Calculated properties

Task: estimate the hybrid DFT (HSE06) result for double perovskite Rb₂LiYBr₆.
Answer: theoretical minimum vertical band gap 5.370 eV

Task: estimate the hybrid DFT (HSE06) result for Y₃Au₂Ga (space group No. 123) (ε_[100] = +1.5%, uniaxial).
Answer: theoretical band gap 0.0 eV

When ZnP2 (P21/c) is measured, the hole mass is 4.27 m_e (along a, exciton reflectivity and transmission spectra).
Q: What does HSEsol+SOC give for zinc diphosphide (space group No. 33) (remark: doubtful)?
A: The directional harmonic mean hole mass ⟨1/m_h*⟩⁻¹ is 0.399 m₀.

Q: What does r2SCAN+D3(BJ) give for Nb₅Ag (space group No. 65) (ε_[100] = -1.5%, uniaxial)?
A: The volume is 17 Å³/atom.

Task: estimate the optB88-vdW result for AgSn3 (space group R-3m).
Answer: average DOS within approximately ±0.2 eV of the Fermi level 0.572 states/eV per atom and average Fermi velocity 9.383 10⁵ m/s

Task: estimate the DFT (r2SCAN) result for ordered LiCl₀.₅Br₀.₅ (space group No. 122).
Answer: lattice parameter along the a axis 5.660 angstrom, lattice parameter c 11.30 angstrom, calculated density 2.371 g/cm3, mean NN distance 2.415 angstrom and average distance from Cl to its 4 nearest neighbors 2.377 angstrom

Task: estimate the PBEsol+DMFT result for Ta₈ZrNb (space group No. 2).
Answer: largest long-lived d-shell local moment in the paramagnetic state 0.149 Bohr magnetons, instantaneous d-shell moment (maximum over sites) 1.740 Bohr magnetons and quasiparticle mass enhancement 1.012

Q: What does DFT (r2SCAN) give for Ir5RhSi4 (space group C2/m) (+3.6% biaxial strain in the (001) plane)?
A: The maximum distance from Ir to its first-shell neighbors is 3.043 angstrom and the ε_zz (z normal to the (001) plane) is -1.761 %.

Q: What does PET-OMAD-S (machine-learned potential) give for HfRuIrGa (space group No. 216)?
A: The volume is 15 Å³/atom.

Task: estimate the hybrid DFT (HSE06) result for BaW₂O₆ (space group No. 12).
Answer: ΔH_f -2.4 eV/atom

Task: estimate the HSE03+SOC result for AgLaY (space group Cmcm).
Answer: average DOS within approximately ±0.2 eV of the Fermi level 0.930 states/eV per atom

Task: estimate the HSE06+D3(BJ) result for La₂AlSbTe₆ (space group No. 8) (remark: doubtful).
Answer: m_e* 0.40 m₀

Task: estimate the hybrid DFT (HSE06) result for NiAuIn (space group No. 74) (ε_[010] = +3%, uniaxial).
Answer: volume 19 Å³/atom

Q: What does r2SCAN-L give for Ca₃Sn₂PbTe₆ (space group No. 12)?
A: The m_e* is 0.15 m₀.

Task: estimate the DFT (r2SCAN) result for Cd₃MgS₂Se₂ (space group No. 156).
Answer: directional harmonic mean hole mass ⟨1/m_h*⟩⁻¹ 0.451 m₀

Q: What does MVS give for AgLiZnTe₂ (space group No. 156)?
A: The theoretical band gap is 1.7 eV.